According to PW91, LaRhAs (space group I41md) (under uniaxial strain of +3% in the [110] direction, other dimensions fixed) has a calculated bandgap of 0.0 eV. At the DFT-LDA level, ordered CdS0.5Se0.5 (space group Pm) (-1.5% uniaxial deformation along [100]) shows a calculated bandgap of 0.5 eV. According to vdW-DF-cx, Li4AgF5 (space group I4/mmm) has a calculated bandgap of 0.6 eV. Experiment gives unstrained HfO2 (amorphous) a band gap of 5.7 eV (electron energy loss spectroscopy). According to HSE06@PBE, tetragonal hafnia ([100], [001] shear strain component = +4.5%) has a calculated bandgap of 6.5 eV. According to PBE0@PBE, Mg2CdZn3O6 (space group Pmmm) (biaxially strained by -1.6% in the (001) plane) has a calculated bandgap of 3.3 eV. At the PBE+D3(BJ) level, CdGeS2 (space group I4/mcm) (+1.5% uniaxial deformation along [001]) shows a calculated bandgap of 0.0 eV. According to HSE06@PBE, ordered Ga0.5Al0.5N (space group P3m1) has a calculated bandgap of 4.1 eV. According to HSEsol, K2Sb2HfS6 (space group P-3) has a calculated bandgap of 2.5 eV. According to r2SCAN0, ordered Cs0.5K0.5NbO3 (space group P4/mmm) has a calculated bandgap of 3.5 eV. According to HSE06@PBE, SrCaZr2O6 (space group I-42m) has a calculated bandgap of 5.7 eV. According to r2SCAN+rVV10, Re2FeB2 (space group P4/mbm) has a calculated bandgap of 0.0 eV. According to r2SCAN+rVV10, MnNBr (space group P-6m2) (remark: not the ground state) has a calculated bandgap of 0.7 eV. According to HSE06@PBE, an ultrathin sheet of ordered InTe0.5Se0.25S0.25 (uniaxial Δa/a0 = -0.75%, with a the shortest lattice vector) has a calculated bandgap of 1.6 eV. According to GW (G0W0@PBE), ZrGeSi2O8 (space group C2/m) (+2.4% biaxial strain in the (001) plane, other dimensions held) has a calculated bandgap of 4.6 eV. As measured, unstrained RuSi (P213) has a band gap of 0.31 eV (activated resistivity). According to GGA-PBEsol, FeSi-type RuSi (space group P213) (+1% biaxial strain in the (001) plane) has a calculated bandgap of 0.2 eV. When unstrained BaTiO3 (tetragonal perovskite) is measured, the band gap is 3.2 eV (approximate value). At the HSE level, BTO (space group Amm2) (biaxially strained by +1% in the (010) plane) shows a calculated bandgap of 3.6 eV. As measured, GaAs0.25Sb0.75 (alloy, F-43m) has a band gap of 0.68 eV (polycrystal, 300 K, optical). At the vdW-DF level, ordered GaAs0.25Sb0.75 (space group Amm2) (ordered Amm2 structure with 42% unlike-atom pairs) shows a calculated bandgap of 0.0 eV. According to r²SCAN, manganese metasilicate (space group R3c) (pressure: 2.5 GPa) has a calculated bandgap of 3.6 eV. According to r²SCAN, SnSi3CGe3 (space group Pmm2) (-3.6% (001) biaxial strain, out-of-plane dimension fixed) has a calculated bandgap of 0.0 eV. At the SCAN level, ordered LiTa0.5Nb0.5O3 (space group C2/m) shows a calculated bandgap of 4.1 eV. At the GGA-PBEsol level, ordered TiGe0.25Si1.75 (space group C2) shows a calculated bandgap of 0.0 eV. According to HSE06@PBE, In3P2As (space group P3m1) has a calculated bandgap of 0.9 eV. According to r²SCAN, cesium lead chloride (space group Amm2) has a calculated bandgap of 2.7 eV. According to HSE06@PBE, zinc silicon nitride (space group P3m1) (under uniaxial strain of +1% in the [0001] direction, other dimensions fixed) has a calculated bandgap of 2.2 eV.